{"formula": "Zn2TiO4", "sg": "Imma", "xc": "DFT-r2SCAN", "theoretical lowest direct bandgap [eV]": 2.08, "lab value": "Zn2TiO4 (cubic inverse spinel, Fd-3m): optical gap 3.56 eV (direct Tauc plot, phase assigned within multiphase powder, diffuse reflectance Tauc plot)"}
{"formula": "BiGeSbO6", "sg": "#163", "xc": "DFT-r2SCAN", "theoretical lowest direct bandgap [eV]": 3.44, "bandgap calculated with spin–orbit coupling (SOC) [eV]": 2.52}
{"formula": "NdCsO2", "sg": "#194", "xc": "DFT-r2SCAN", "remark": "4f levels left out", "theoretical lowest direct bandgap [eV]": 3.40}
{"formula": "Cd2MgS3", "sg": "#44", "xc": "DFT-r2SCAN", "theoretical lowest direct bandgap [eV]": 2.24}
{"formula": "MoSiP3O11", "sg": "#167", "xc": "r²SCAN+U", "theoretical lowest direct bandgap [eV]": 4.83}
{"formula": "Ba2CuO2Cl", "sg": "R-3m", "xc": "DFT-r2SCAN", "theoretical lowest direct bandgap [eV]": 2.59}
{"formula": "MnRb2P2S6", "sg": "#14", "xc": "r²SCAN+rVV10", "theoretical lowest direct bandgap [eV]": 2.26}
{"formula": "TlBr (thallium bromide)", "sg": "#63", "xc": "r²SCAN+rVV10", "theoretical lowest direct bandgap [eV]": 2.39, "bandgap calculated with spin–orbit coupling (SOC) [eV]": 2.08, "lab value": "TlBr (CsCl type, Pm-3m): band gap 2.68 eV (indirect); TlBr (Pm-3m): smallest direct gap 3.05 eV (optical)"}
{"formula": "ZnBa2TeO6", "sg": "#225", "xc": "DFT-r2SCAN", "theoretical lowest direct bandgap [eV]": 1.56, "bandgap calculated with spin–orbit coupling (SOC) [eV]": 1.56, "lab value": "ZnBa2TeO6 (12-layer polytype, R-3m): band gap 3.52 eV (powder, UV-visible absorption)"}
{"formula": "AgZr2(PO4)3", "sg": "R-3c", "xc": "DFT-r2SCAN", "theoretical lowest direct bandgap [eV]": 4.42}
{"formula": "Sr5B3O9Br", "sg": "#20", "xc": "DFT-r2SCAN", "theoretical lowest direct bandgap [eV]": 4.71}
{"formula": "AlAgSiTe4", "sg": "#82", "xc": "r²SCAN+rVV10", "theoretical lowest direct bandgap [eV]": 1.93, "bandgap calculated with spin–orbit coupling (SOC) [eV]": 1.14}
{"formula": "CrTaO4", "sg": "I41md", "xc": "r²SCAN+U", "theoretical lowest direct bandgap [eV]": 2.66, "bandgap calculated with spin–orbit coupling (SOC) [eV]": 2.63, "lab value": "CrTaO4 (alloy, P42/mnm): band gap 2.82 eV (UV-vis diffuse reflectance)"}
{"formula": "Bi2Ge3S6", "sg": "C2/m", "xc": "DFT-r2SCAN", "theoretical lowest direct bandgap [eV]": 0.56, "bandgap calculated with spin–orbit coupling (SOC) [eV]": 0.13}
{"formula": "Wadsley–Roth VNb9O25", "xc": "DFT-r2SCAN", "theoretical lowest direct bandgap [eV]": 2.75}
{"formula": "CrScZnS4", "sg": "#74", "xc": "DFT-r2SCAN", "theoretical lowest direct bandgap [eV]": 1.37}
{"formula": "Ti9O17", "sg": "P-1", "xc": "r²SCAN+U", "theoretical lowest direct bandgap [eV]": 0.65}
{"formula": "Ag2BaGeSeS3", "sg": "#1", "xc": "r²SCAN+rVV10", "theoretical lowest direct bandgap [eV]": 0.91}
{"formula": "MgCaSrP2", "sg": "#36", "xc": "r²SCAN+rVV10", "theoretical lowest direct bandgap [eV]": 1.67}
{"formula": "cubic double perovskite TaYbBa2O6", "xc": "DFT-r2SCAN", "theoretical lowest direct bandgap [eV]": 1.05, "bandgap calculated with spin–orbit coupling (SOC) [eV]": 0.64}
{"formula": "In4BiAgS8", "sg": "#160", "xc": "DFT-r2SCAN", "theoretical lowest direct bandgap [eV]": 0.65, "bandgap calculated with spin–orbit coupling (SOC) [eV]": 0.33}
{"formula": "Ru3LuO9", "sg": "#11", "xc": "DFT-r2SCAN", "theoretical lowest direct bandgap [eV]": 0.42}
{"formula": "TaSr2N3", "sg": "#15", "xc": "DFT-r2SCAN", "theoretical lowest direct bandgap [eV]": 2.93, "bandgap calculated with spin–orbit coupling (SOC) [eV]": 2.89}
{"formula": "In2AgSbTe2", "sg": "#119", "xc": "r²SCAN+rVV10", "theoretical lowest direct bandgap [eV]": 0.12, "bandgap calculated with spin–orbit coupling (SOC) [eV]": 0.00}